DFT results

When Ti₅Ta₅Nb₂ [P-1] is calculated with r2SCAN, the occupation n_3d per Ti atom is 2.8, the barycentre of the filled part of the Ti 3d band referenced to the Fermi energy is -1.20 eV, the occupation n_5d per Ta atom is 4.1, the barycentre of the filled part of the Ta 5d band referenced to the Fermi energy is -1.65 eV, the occupation n_4d per Nb atom is 4.5 and the barycentre of the filled part of the Nb 4d band referenced to the Fermi energy is -1.64 eV. We ran r2SCAN on Zr₂CrCo₃ [R-3m] and found that its Curie point temperature is 528 K, its mean-field ordering temperature is 757 K, its Curie-Weiss temperature θCW is 751 K and its total magnon bandwidth W_mag is 513 meV. We ran r2SCAN on Y₄Mg₃Ir [P4/mmm] and found that its Bader volume averaged over Y sites is 20.7 Å³, its Bader volume averaged over Mg sites is 28.7 Å³ and its Bader volume averaged over Ir sites is 35.0 Å³. When MoMnFe [R-3m] is calculated with r2SCAN, the Mo 4d partial density of states at the Fermi level per eV per Mo atom is 0.78, the Mn 3d partial density of states at the Fermi level per eV per Mn atom is 0.61 and the Fe 3d partial density of states at the Fermi level per eV per Fe atom is 0.92. When CsNaNbCl₆ [P-31c] is calculated with r2SCAN+rVV10, the electron band mass is 6.20 mₑ. When ordered Rb₁.₅Li₀.₅CeO₃ [C2/m] is calculated with r2SCAN, the mh* (8° from a*) is 3.2 mₑ, the hole effective mass along the b axis is 4.2 mₑ and the hole effective mass at 8 degrees from the crystallographic c direction is 7.0 mₑ. We ran r2SCAN on Ti3W [Cmcm] and found that its volumetric mass density is 8.22 g/cm³. When VCrSi₄ [P2] is calculated with r2SCAN, the log-log slope of magnetic moment versus volume is 2.22 and the bulk modulus (K) is 194 GPa. We ran r2SCAN on Sr₈Ag₃Au₂ [Cmmm] and found that its unscreened Drude plasma energy is 2.64 eV, its minimum Drude plasma frequency over polarization directions is 2.18 eV, its ħω of the lowest plasmon is 6.93 eV, its quasi-static Q_LSPR (−ε1/ε2) at 633 nm is 1.4, its opaque-surface solar absorptance α_sol is 37 % and its daylight transmission at 10 nm thickness is 57 %. We ran r2SCAN on Mn₃RhPt₁₂ [P4/mmm] and found that its site-projected magnetic moment of Rh is 0.92 μ_B. When La2CuPN [P21/m] is calculated with r2SCAN, the occupation n_3p per P atom is 4.0, the barycentre of the filled part of the P 3p band referenced to the Fermi energy is -3.08 eV, the occupation n_2p per N atom is 4.0 and the barycentre of the filled part of the N 2p band referenced to the Fermi energy is -3.36 eV. We ran r2SCAN on Fe₂Rh₅Cu [I4/mmm] and found that its mean net atomic charge of Fe from Bader analysis is 0.75 e, its mean net atomic charge of Rh from Bader analysis is -0.32 e and its mean net atomic charge of Cu from Bader analysis is 0.11 e. We ran r2SCAN+rVV10 on BiSn4Te3 [I4/mmm] and found that its density of states at the Fermi level is 0.42 per eV per atom. We ran r2SCAN on SrCm2O4 [Cmcm] and found that its splitting between the top valence band and the next same-spin band is 0.00 eV. When CsCl-type thorium monoselenide is calculated with r2SCAN, the reflectivity at 450 nm is 26 %, the reflectivity at 550 nm is 38 %, the reflectivity at 633 nm is 54 % and the reflectivity at 650 nm is 53 %. We ran r2SCAN on ThAl₃ [P6₃/mmc] and found that its Vzz(Th) is 4.13 ×10²¹ V/m², its electric field gradient asymmetry η at the thorium nucleus is 0.00, its absolute value of the nuclear quadrupole coupling constant of thorium is 310 MHz, its position of the highest-frequency peak in the thorium NQR spectrum is 93.1 MHz, its Vzz(Al) is 0.45 ×10²¹ V/m² and its electric field gradient asymmetry η at the aluminum nucleus is 0.36. We ran r2SCAN on LaPdGa₂Al [I-4m2] and found that its occupation n_5d per La atom is 2.1, its barycentre of the filled part of the La 5d band referenced to the Fermi energy is -2.12 eV, its occupation n_4f per La atom is 0.1, its barycentre of the filled part of the La 4f band referenced to the Fermi energy is -1.65 eV, its occupation n_4d per Pd atom is 9.2 and its barycentre of the filled part of the Pd 4d band referenced to the Fermi energy is -3.09 eV. When C₄H₁₂N₂S₂Zn [C2/c] is calculated with r2SCAN+rVV10, the bandgap pressure coefficient αP is 195 meV/GPa, the calculated volume deformation potential of the band gap aV is -2.17 eV, the calculated volume deformation potential of the minimum direct band gap is -2.09 eV and the bulk modulus (K) is 11.2 GPa. We ran r2SCAN on ErPt₂ [Fd-3m] and found that its atomic volume is 18.3 Å³/atom. Experimentally, ErPt2 (Fd-3m) has a volume of 18.11 Å³/atom (diffraction). We ran r2SCAN+rVV10 on Rb₂Li₂PuSe₄ [C2/m] and found that its Bader volume averaged over Rb sites is 28.5 Å³, its Bader volume averaged over Li sites is 3.6 Å³, its Bader volume averaged over Pu sites is 20.2 Å³ and its Bader volume averaged over Se sites is 39.7 Å³. When RbICl₆ [C2/c] is calculated with r2SCAN+rVV10, the bandgap pressure coefficient αP is -89.3 meV/GPa, the calculated volume deformation potential of the band gap aV is 1.34 eV, the calculated volume deformation potential of the minimum direct band gap is 0.84 eV and the bulk modulus (K) is 15.0 GPa. We ran r2SCAN+U on Y₂FeRuO₇ [Imma] and found that its Bader volume averaged over Y sites is 12.1 Å³, its Bader volume averaged over Fe sites is 7.7 Å³, its Bader volume averaged over Ru sites is 10.0 Å³ and its Bader volume averaged over O sites is 12.6 Å³. When Ag5MnCl8 [I-4] is calculated with r2SCAN+U+rVV10, the site-projected magnetic moment of Mn is 4.45 μ_B. When Ag₂CuTe₂S₆ [C2/m] is calculated with HSE06, the calculated band-gap energy is 0.00 eV.